| Formula | Symmetry | Theory | Remark | Result | lab value |
|---|---|---|---|---|---|
| KAg$_2$MoF$_6$ (potassium silver molybdenum fluoride) | R$\bar{3}$ | r2SCAN+U | the magnetic order is undecided | largest atomic magnetic moment 1.76 μB; volume magnetization μ$_{0M}$ 0.21 T; magnetic energy difference ΔE = E$_{other}$ − E$_{FM}$ (lowest-energy other order) 0.2 meV per magnetic atom | - |
| Cs$_2$V$_2$F$_{11}$ (cesium vanadium fluoride) | I4/mmm | r2SCAN+U | the magnetic order is undecided | largest atomic magnetic moment 0.41 μB; volume magnetization μ$_{0M}$ 0.04 T; Fermi-level spin polarization magnitude 100 %; magnetic energy difference ΔE = E$_{other}$ − E$_{FM}$ (lowest-energy other order) 0.0 meV per magnetic atom | - |
| CeNbO4 | C2/c | DFT-r2SCAN | the magnetic order is undecided | largest atomic magnetic moment 0.94 μB; volume magnetization μ$_{0M}$ 0.14 T; magnetic energy difference ΔE = E$_{other}$ − E$_{FM}$ (lowest-energy other order) 0.0 meV per magnetic atom | - |
| NaMn$_2$F$_6$ (sodium manganese fluoride) | Pc | r2SCAN+U | - | largest atomic magnetic moment 3.85 μB; volume magnetization μ$_{0M}$ 0.89 T; Fermi-level spin polarization magnitude 100 % | - |
| LaGdCuO$_4$ (lanthanum gadolinium copper oxide) | Cmcm | DFT-r2SCAN | - | largest atomic magnetic moment 6.85 μB; volume magnetization μ$_{0M}$ 0.00 T; magnetic energy difference ΔE = E$_{other}$ − E$_{FM}$ (lowest-energy other order) -50 meV per magnetic atom | - |
| Ba2CeWO6 | R-3 | r2SCAN+U | - | largest atomic magnetic moment 0.94 μB; volume magnetization μ$_{0M}$ 0.15 T; magnetic energy difference ΔE = E$_{other}$ − E$_{FM}$ (lowest-energy other order) 4 meV per magnetic atom | - |
| LuTiO$_3$ (lutetium titanium oxide) | P6$_3$/mmc | DFT-r2SCAN | the magnetic order is undecided | largest atomic magnetic moment 0.36 μB; volume magnetization μ$_{0M}$ 0.10 T; Fermi-level spin polarization magnitude 66 %; magnetic energy difference ΔE = E$_{other}$ − E$_{FM}$ (lowest-energy other order) 1 meV per magnetic atom | - |
| F1 O1 Ti1 | P4/mmm | DFT-r2SCAN | the magnetic order is undecided | largest atomic magnetic moment 0.22 μB; volume magnetization μ$_{0M}$ 0.00 T; Fermi-level spin polarization magnitude 0.0 %; magnetic energy difference ΔE = E$_{other}$ − E$_{FM}$ (lowest-energy other order) -2.1 meV per magnetic atom | - |
| Rb$_2$AgFeF$_6$ (rubidium silver iron fluoride) | Fm$\bar{3}$m | DFT-r2SCAN | - | largest atomic magnetic moment 3.99 μB; volume magnetization μ$_{0M}$ 0.00 T; magnetic energy difference ΔE = E$_{other}$ − E$_{FM}$ (lowest-energy other order) -9 meV per magnetic atom | - |
| Y2MnMoO6 | P21/c | r2SCAN+U | - | largest atomic magnetic moment 4.18 μB; volume magnetization μ$_{0M}$ 0.29 T; magnetic energy difference ΔE = E$_{other}$ − E$_{FM}$ (lowest-energy other order) -20.3 meV per magnetic atom | - |
| Ti$_9$S$_{10}$ (titanium sulfide) | P$\bar{6}$m2 | DFT-PBE | - | largest atomic magnetic moment 0.25 μB; volume magnetization μ$_{0M}$ 0.00 T; Fermi-level spin polarization magnitude 0.0 %; magnetic energy difference ΔE = E$_{other}$ − E$_{FM}$ (lowest-energy other order) -2 meV per magnetic atom | - |
| Mn$_3$NiC (manganese nickel carbide) | Pm$\bar{3}$m | DFT-r2SCAN | - | largest atomic magnetic moment 2.93 μB; volume magnetization μ$_{0M}$ 0.00 T; Fermi-level spin polarization magnitude 0.0 %; magnetic energy difference ΔE = E$_{other}$ − E$_{FM}$ (lowest-energy other order) -28 meV per magnetic atom | - |
| K3 Ni1 O4 | P$\bar{1}$ | r2SCAN+U | - | largest atomic magnetic moment 0.69 μB; volume magnetization μ$_{0M}$ 0.09 T; magnetic energy difference ΔE = E$_{other}$ − E$_{FM}$ (lowest-energy other order) 5.6 meV per magnetic atom | - |
| Cs$_2$NaCrF$_5$ (cesium sodium chromium fluoride) | P4/mmm | DFT-r2SCAN | - | largest atomic magnetic moment 2.87 μB; volume magnetization μ$_{0M}$ 0.00 T; magnetic energy difference ΔE = E$_{other}$ − E$_{FM}$ (lowest-energy other order) -27 meV per magnetic atom | - |
| CuFe2S3 | Cc | DFT-r2SCAN | - | largest atomic magnetic moment 3.24 μB; volume magnetization μ$_{0M}$ 0.00 T | CuFe2S3 (orthorhombic cubanite, Pnma): ordered moment 3.2 μB (single crystal, for Fe, neutron diffraction) |
| LiMgMnTe$_3$ (lithium magnesium manganese telluride) | Cm | DFT-r2SCAN | - | largest atomic magnetic moment 4.10 μB; volume magnetization μ$_{0M}$ 0.25 T; Fermi-level spin polarization magnitude 100 %; magnetic energy difference ΔE = E$_{other}$ − E$_{FM}$ (lowest-energy other order) 39 meV per magnetic atom | - |
| CsFeO$_2$ (cesium iron oxide) | I$\bar{4}$2d | r2SCAN+U | - | largest atomic magnetic moment 3.67 μB; volume magnetization μ$_{0M}$ 0.00 T; magnetic energy difference ΔE = E$_{other}$ − E$_{FM}$ (lowest-energy other order) -344 meV per magnetic atom | CsFeO2 (Pbca): ordered moment 3.9 μB (for Fe, neutron powder diffraction) |
| KMnF$_4$ (potassium manganese fluoride) | P2$_1$/c | r2SCAN+U | the magnetic order is undecided | largest atomic magnetic moment 3.27 μB; volume magnetization μ$_{0M}$ 0.54 T; magnetic energy difference ΔE = E$_{other}$ − E$_{FM}$ (lowest-energy other order) 0.0 meV per magnetic atom | KMnF4 (phase not stated): ordered moment 3.06 μB (for Mn, 1.6 K, neutron powder diffraction) |
| Na$_2$HgMoF$_4$ (sodium mercury molybdenum fluoride) | I4/mmm | DFT-HSE06 | - | largest atomic magnetic moment 1.91 μB; volume magnetization μ$_{0M}$ 0.00 T | - |
| Al1 B1 Ni1 O4 | Imma | r2SCAN+U | - | largest atomic magnetic moment 1.63 μB; volume magnetization μ$_{0M}$ 0.00 T; magnetic energy difference ΔE = E$_{other}$ − E$_{FM}$ (lowest-energy other order) -9 meV per magnetic atom | - |
| EuAgBi | Pnma | DFT-r2SCAN | - | largest atomic magnetic moment 6.92 μB; volume magnetization μ$_{0M}$ 0.97 T; Fermi-level spin polarization magnitude 97 %; magnetic energy difference ΔE = E$_{other}$ − E$_{FM}$ (lowest-energy other order) 8 meV per magnetic atom | - |
| EuPt2Al2 | Fmmm | DFT-r2SCAN | - | largest atomic magnetic moment 6.78 μB; volume magnetization μ$_{0M}$ 0.85 T; Fermi-level spin polarization magnitude 30 %; magnetic energy difference ΔE = E$_{other}$ − E$_{FM}$ (lowest-energy other order) 8 meV per magnetic atom | - |
| CrMoF$_6$ (chromium molybdenum fluoride) | R$\bar{3}$ | DFT-r2SCAN | - | largest atomic magnetic moment 2.34 μB; volume magnetization μ$_{0M}$ 0.00 T; magnetic energy difference ΔE = E$_{other}$ − E$_{FM}$ (lowest-energy other order) -11 meV per magnetic atom | - |
| LiCrF$_4$ (lithium chromium fluoride) | P2$_1$/c | DFT-PBE | - | largest atomic magnetic moment 2.34 μB; volume magnetization μ$_{0M}$ 0.52 T; magnetic energy difference ΔE = E$_{other}$ − E$_{FM}$ (lowest-energy other order) 0.0 meV per magnetic atom | - |